{"formula": "rhombohedral RhInNiMgO₆", "sg": "#146", "xc": "r²SCAN", "density ρ [g cm⁻³]": 6.24, "energy relative to competing phases [meV atom⁻¹]": 116, "cohesion energy [eV atom⁻¹]": 4.63, "density of states at the Fermi level [per eV per atom]": 0.35}
{"formula": "orthorhombic IrNi", "sg": "#62", "xc": "r²SCAN", "shear modulus [GPa]": 99, "modulus of elasticity [GPa]": 265}
{"formula": "rhombohedral Ir₂KO₄", "sg": "#166", "xc": "r²SCAN", "net magnetic moment μ [μB/atom]": 0.00}
{"formula": "trigonal TiGeSb₆Te₁₂", "sg": "#156", "xc": "r²SCAN+rVV10", "density ρ [g cm⁻³]": 6.08, "cohesion energy [eV atom⁻¹]": 3.00}
{"formula": "CaTiTeO6", "sg": "P312", "xc": "r²SCAN+rVV10", "shear modulus [GPa]": 56, "modulus of elasticity [GPa]": 144}
{"formula": "VNi2Bi", "sg": "I4/mmm", "xc": "r²SCAN", "formation energy per atom [eV atom⁻¹]": -0.04}
{"formula": "monoclinic MgSnO₄H₂", "sg": "#6", "case": "(111̄)-oriented surface", "xc": "r²SCAN+rVV10", "surface energy σ [J/m²]": 1.05}
{"formula": "monoclinic Hf₆CN₅", "sg": "#12", "xc": "r²SCAN", "formation energy per atom [eV atom⁻¹]": -1.79}
{"formula": "cubic NiScAs", "sg": "#216", "case": "elements: Ni and Sc", "xc": "r²SCAN", "remark": "another defect is cheaper", "lowest Ni–Sc antisite pair formation energy [eV]": 7.80}
{"formula": "tetragonal Al₄Hg₂Ti₅", "sg": "#139", "xc": "r²SCAN", "density ρ [g cm⁻³]": 6.66, "energy relative to competing phases [meV atom⁻¹]": 26, "cohesion energy [eV atom⁻¹]": 3.84, "density of states at the Fermi level [per eV per atom]": 0.68}
{"formula": "monoclinic SnHfN₂", "sg": "#11", "xc": "r²SCAN", "net magnetic moment μ [μB/atom]": 0.00}
{"formula": "tetragonal Tl₂Pd", "sg": "#140", "case": "(110)-oriented surface", "xc": "r²SCAN", "adsorption energy of intact H₂O (r²SCAN) [eV]": -0.24}
{"formula": "tetragonal SnBa₃O₅", "sg": "#123", "xc": "r²SCAN", "shear modulus [GPa]": 52, "modulus of elasticity [GPa]": 132}
{"formula": "cubic YAs (yttrium arsenide)", "sg": "#216", "xc": "HSE06", "volume [Å3/atom]": 33.6, "lab value": "YAs (Fm-3m): volume = 24.21 Å³/atom (diffraction)"}
{"formula": "orthorhombic ZnCd₂Mg₂Li₅Te₅Br₅", "sg": "#31", "xc": "r²SCAN", "calculated minimum vertical gap between the valence and conduction bands [eV]": 1.74}
{"formula": "rhombohedral Tl₂ScB", "sg": "#166", "case": "(0001)-oriented surface", "xc": "r²SCAN", "surface energy σ [J/m²]": 0.15}
{"formula": "monoclinic NaBiS₂ (sodium bismuth sulfide)", "sg": "#12", "xc": "HSE06 with spin-orbit coupling", "HSE06 direct–fundamental gap difference including SOC [eV]": 0.05, "HSE06 energy gap without minus with spin-orbit interaction [eV]": 0.81}
{"formula": "cesium silver indium chloride double perovskite", "sg": "#225", "xc": "HSE06", "calculated VBM–CBM gap [eV]": 2.37}
{"formula": "AgTiO2F", "sg": "Ima2", "xc": "DD-RSH-CAM with spin-orbit coupling", "calculated E_g^dir − E_g (DD-RSH-CAM) [eV]": 0.12}
{"formula": "rhombohedral W₁₆Ta₁₆O₈₇Te", "sg": "#160", "xc": "r²SCAN", "formation energy per atom [eV atom⁻¹]": -2.61}
{"formula": "monoclinic V₃GaO₈", "sg": "#8", "xc": "r²SCAN+U+rVV10", "remark": "the magnetic order is undecided", "maximum local magnetic moment [Bohr magnetons]": 0.86, "magnetisation μ_0M [T]": 0.17, "ferromagnetic stabilization energy relative to the lowest competing magnetic order [meV per magnetic atom]": 1}
{"formula": "hexagonal GaFe₃Si₂", "sg": "#191", "xc": "r²SCAN", "maximum local magnetic moment [Bohr magnetons]": 2.02, "magnetisation μ_0M [T]": 0.00, "abs((N_↑ − N_↓)/(N_↑ + N_↓)) at E_F [%]": 0.00, "ferromagnetic stabilization energy relative to the lowest competing magnetic order [meV per magnetic atom]": -45}
{"formula": "trigonal ZnMgTeSe", "sg": "#156", "xc": "HSE06", "calculated minimum vertical gap between the valence and conduction bands [eV]": 2.15, "calculated SOC-corrected band gap [eV]": 1.85, "density ρ [g cm⁻³]": 4.43, "energy relative to competing phases [meV atom⁻¹]": 14}
{"formula": "hexagonal GaRbH₃", "sg": "#189", "case": "neutral gallium vacancy, Ga-rich", "xc": "r²SCAN", "formation energy [eV]": 1.75}
{"formula": "hexagonal IrOs₃", "sg": "#194", "xc": "r²SCAN", "incompressibility [GPa]": 420}
{"formula": "rhombohedral Sc₂YCsTe₄", "sg": "#166", "case": "(101̄4)-oriented surface", "xc": "r²SCAN", "work function Φ [eV]": 3.00}
{"formula": "Cs2SiI6", "sg": "Fm-3m", "case": "(111) surface", "xc": "r²SCAN", "valence band maximum below the vacuum level [eV]": 5.62}
{"formula": "BaPb8V6O24", "sg": "P-3m1", "xc": "r²SCAN", "density ρ [g cm⁻³]": 7.23, "energy relative to competing phases [meV atom⁻¹]": 18, "cohesion energy [eV atom⁻¹]": 5.26}
{"formula": "hexagonal WBeN₂", "sg": "#186", "xc": "r²SCAN+rVV10", "volume [Å3/atom]": 8.8}
{"formula": "triclinic Sn₁₆Zn₁₅PdAs₈P₂₄", "sg": "#1", "xc": "r²SCANh", "formation energy per atom [eV atom⁻¹]": -0.26}
{"formula": "tetragonal CuNi₂Nb", "sg": "#139", "case": "(112)-oriented surface, no spin", "xc": "r²SCAN", "work function Φ [eV]": 4.70}
{"formula": "tetragonal BaGeP₂", "sg": "#92", "xc": "r²SCAN", "net magnetic moment μ [μB/atom]": 0.00}